When monoclinic LaAlTa$_{2}$O$_{8}$ (Cm) is calculated with mBJ (remark: doubtful), the conduction-band effective mass is 1.54 m0.
When InGaZnO4 (R-3m) is measured, the electron mass is 0.2 m_e (Seebeck coefficient against carrier density). We ran LDA on InGaZnO4 (Cm) and found that its conduction-band effective mass is 0.20 m0.
We ran r2SCAN on r-boron nitride (R3m) and found that its conduction-band effective mass is 0.50 m0.
When a freestanding sheet of rhombohedral InGaSeTe (R3m) (2 layers thick) is calculated with r2SCAN+rVV10, the conduction-band effective mass is 0.14 m0.
When orthorhombic WMoSeTe$_{3}$ (Imm2) is calculated with rev-vdW-DF2, the conduction-band effective mass is 0.62 m0.
When Li2BrCl (P4/mmm) is calculated with LDA (remark: doubtful), the conduction-band effective mass is 0.39 m0.
We ran PBE+D3(BJ) on monoclinic Bi$_{4}$Se$_{3}$SCl$_{4}$ (Pm) and found that its conduction-band effective mass is 0.34 m0.
When triclinic Mg$_{2}$Zn$_{5}$CdO$_{8}$ (P1) is calculated with r2SCAN, the conduction-band effective mass is 0.24 m0.
When monoclinic CdMgMoWO$_{8}$ (P2) is calculated with PBE, the conduction-band effective mass is 1.90 m0.
We ran PBE on rhombohedral InAlO$_{3}$ (R3c) and found that its conduction-band effective mass is 0.27 m0.
When rhombohedral YGaO$_{3}$ (R$\bar{3}$c) is calculated with PBE, the conduction-band effective mass is 0.49 m0.
We ran PBEsol on ZrSnS4 (Imma) (remark: doubtful: the result may have an error that comes from the set-up or the analysis) and found that its conduction-band effective mass is 0.29 m0.
When trigonal Cs$_{2}$LiGaH$_{6}$ (P$\bar{3}$m1) is calculated with PBEsol, the conduction-band effective mass is 0.40 m0.
We ran mBJ on orthorhombic CdZnGeO$_{4}$ (Pmma) and found that its conduction-band effective mass is 0.31 m0.
When a sheet of MnP2SnSe5S is calculated with LDA (remark: doubtful), the conduction-band effective mass is 1.18 m0.
When orthorhombic Mg$_{3}$ZnF$_{8}$ (Immm) is calculated with vdW-DF-cx, the conduction-band effective mass is 0.54 m0.
Experimentally, MoS2 (P63/mmc) has an electron mass of 0.85 m_e (approximate, electron-doped surface layer, density of order 1e13 cm-2, ARPES). When 3R-MoS2 (R3m) is calculated with PBEsol, the conduction-band effective mass is 0.59 m0.
We ran TPSS on tetragonal TiBrCl (P4/nmm) (remark: doubtful) and found that its conduction-band effective mass is 1.20 m0.
When trigonal CsTlTiF$_{6}$ (P3m1) is calculated with SCAN (remark: doubtful), the conduction-band effective mass is 7.67 m0.
We ran r2SCAN+D3(BJ) on W2SSe2Te (Cm) and found that its conduction-band effective mass is 0.51 m0.
When monoclinic LiNbO$_{3}$ (LN) (C2/m) is calculated with PBEsol (remark: doubtful), the conduction-band effective mass is 1.39 m0.
We ran PBEsol+D3(BJ) on monoclinic Ga$_{3}$Al$_{2}$PAs$_{4}$ (Cm) and found that its conduction-band effective mass is 0.07 m0.
When Ti2SnO6 (C222) is calculated with PBE (remark: doubtful), the conduction-band effective mass is 1.73 m0.
When a sheet of InGa2Se2S (Cm) (2 layers) is calculated with r2SCAN+rVV10, the conduction-band effective mass is 0.18 m0.
When rhombohedral La$_{4}$Hf$_{3}$TiO$_{14}$ (R$\bar{3}$m) is calculated with PBE, the conduction-band effective mass is 2.38 m0.
When monoclinic InB$_{5}$N$_{6}$ (Cm) is calculated with PBE, the conduction-band effective mass is 0.54 m0.
We ran LDA on triclinic SiGeS$_{2}$Se$_{2}$ (P1) and found that its conduction-band effective mass is 0.51 m0.
When monoclinic BaSrTiPbO$_{6}$ (Cm) is calculated with PBE, the conduction-band effective mass is 0.37 m0.
When cubic HfZr$_{3}$Pt$_{4}$Ge$_{4}$ (P$\bar{4}$3m) is calculated with PBEsol, the conduction-band effective mass is 1.06 m0.
When cubic Mg$_{3}$CdO$_{4}$ (P$\bar{4}$3m) is calculated with RPBE, the conduction-band effective mass is 0.29 m0.
We ran PBE on rhombohedral MnSnCl$_{6}$ (R3) and found that its conduction-band effective mass is 1.21 m0.
When orthorhombic Ge$_{3}$N$_{2}$O$_{3}$ (Cmcm) is calculated with PBE, the conduction-band effective mass is 0.20 m0.